According to MACE-MPA-0 (machine-learned potential), γ-silicon nitride (biaxial ε∥ = +1%, (111) plane) (remark: without LO-TO splitting) has an ω_max(Γ) of 919 1/cm. In the lab, unstrained Si3N4 (P63/m) shows a highest zone-centre phonon of 1047 cm⁻¹ (Raman).